Simulation summary

tavorite-type FeHO$_{5}$S [C2/c, monoclinic], neutral vacancy on the O sublattice (V$_\text{O}$) (site 2 of 3), 32-atom cell
functional: PBEsol
remark: not the ground state; doubtful: the moment doesn't fit the electron count, so bands are partly filled on this k-mesh
mean density of states in a window of roughly ±0.4 eV centred on E$_{F}$: 0.332 states/eV per atom
spin polarization near the Fermi level: -68.18 %
total magnetic moment per cell: 19.59 Bohr magnetons
maximum local spin moment: 3.898 Bohr magnetons

CuGe$_{2}$PdSr [I$\bar{4}$m2, tetragonal]
functional: LDA
mean density of states in a window of roughly ±0.2 eV centred on E$_{F}$: 0.483 states/eV per atom

PtS$_{6}$Sn$_{2}$ [C2/m, monoclinic]
functional: r2SCAN+D3(BJ)+SOC
enthalpy of formation: -0.6 eV/atom

B$_{12}$Lu (0 0 1) surface [Fm$\bar{3}$m, cubic], 11.1 Å film
functional: r2SCAN
mean nearest-neighbour (NN) spacing: 1.755 Å
extent of the slab's atomic coordinates along the surface normal: 9.748 Å
closest atom–atom distance: 1.644 Å

ordered K$_{1.5}$Na$_{0.5}$CuAs [Pm, monoclinic], substitutional Mg on the Na site (Mg$_\text{Na}$), 1 in 4
functional: PBEsol
remark: doubtful
substitution energy E$_{sub}$: 0.7 eV

Hf$_{2}$O, (001) slab, about 8 Å thick
functional: r2SCAN
mean density of states in a window of roughly ±0.2 eV centred on E$_{F}$: 0.619 states/eV per atom

Pb4Sn3S2Te5 [P1], Al substituting for Sn (next to 3 S and 3 Te), 1 in 6
functional: mBEEF
remark: doubtful: it includes the strain energy of another functional's geometry
substitution energy E$_{sub}$: -0.3 eV

InP [P4$_{2}$/mnm, tetragonal]
functional: PET-MAD-S 1.6 (machine-learned potential)
enthalpy of formation: -0.3 eV/atom
experiment: InP (F-43m): formation enthalpy = -88.7 kJ/mol (298 K)

Ti2Nb3N5 [C2/m], (010) surface, 4.3 Å film
functional: BLYP
remark: doubtful
mean density of states in a window of roughly ±0.2 eV centred on E$_{F}$: 0.683 states/eV per atom

SrY2S3 [P-3m1], (11-20) surface, 4.0 Å film
functional: PBEsol
specific surface energy: 1.0 J/m^2

Sb$_{2}$SnTe$_{4}$ [R$\bar{3}$m, rhombohedral], substitutional P on the Sb site (P$_\text{Sb}$), 1 in 8
functional: rVV10
substitution energy E$_{sub}$: 0.9 eV

Ni2B [Fm-3m]
functional: PET-OMat-S (machine-learned potential)
mean atomic volume: 10 A^3/atom
experiment: Ni2B (I4/mcm): volume = 8.82 Å³/atom (diffraction)

CN$_{5}$Nb$_{4}$Ti$_{2}$ [P1, triclinic]
functional: HSE12s
mean density of states in a window of roughly ±0.4 eV centred on E$_{F}$: 0.345 states/eV per atom

InSbS3 [Cm]
functional: SCAN+rVV10
computed band gap E$_{g}$: 1.0 eV

Ga$_{2}$S$_{2}$Se [I4$_{1}$md, tetragonal], substitutional Al on the Ga site (Al$_\text{Ga}$), 1 in 12
functional: r2SCAN+D3(BJ)
remark: doubtful: it includes the strain energy of another functional's geometry
substitution energy E$_{sub}$: -0.9 eV

Co2PdNi2, (10-11) film, about 9 Å thick (on the ordered crystal's own axes), with Cu for the outermost Pd
functional: PBEsol
work function φ: 4.7 eV

Ti4C2GeSn [P-6m2]
functional: vdW-DF
remark: doubtful: it includes the strain energy of another functional's geometry
enthalpy of formation: -0.8 eV/atom

Ga$_{3}$Nb$_{4}$V (1 0 1) surface [I4/mcm, tetragonal], 11.1 Å film
functional: HISS
work function φ: 4.0 eV

AlCo$_{2}$Fe [Fm$\bar{3}$m, cubic], substitutional Pb on the Co site (Pb$_\text{Co}$), 1 in 16
functional: MGGAC
remark: doubtful
total magnetic moment per cell: 43.6 Bohr magnetons

AlLi$_{2}$Pt (1 1 0) surface [F$\bar{4}$3m, cubic], 6.4 Å film
functional: r2SCAN
mean nearest-neighbour (NN) spacing: 2.527 Å
extent of the slab's atomic coordinates along the surface normal: 4.736 Å
closest atom–atom distance: 2.411 Å

GeSb$_{4}$Zn$_{3}$ [I$\bar{4}$2m, tetragonal], neutral C interstitial (C$_\text{i}$), 32-atom cell
functional: PBEsol
mean density of states in a window of roughly ±0.4 eV centred on E$_{F}$: 0.336 states/eV per atom

ordered GaSe$_{0.25}$S$_{0.75}$ [P$\bar{6}$m2, hexagonal], substitutional Zn on the Ga site (Zn$_\text{Ga}$) (site 4 of 4), 1 in 24
functional: LDA
remark: doubtful
total magnetic moment per cell: 0.118 Bohr magnetons
maximum local spin moment: 0.013 Bohr magnetons

Ti3Nb2Al2C3 [R3m]
functional: PBEsol
enthalpy of formation: -0.8 eV/atom

ordered In$_{0.125}$Ga$_{0.625}$Al$_{0.25}$N [P$\bar{4}$m2, tetragonal], substitutional O on the N site (O$_\text{N}$) (next to 1 Al and 3 Ga), 1 in 16
functional: HSE06
remark: doubtful
substitution energy E$_{sub}$: -0.6 eV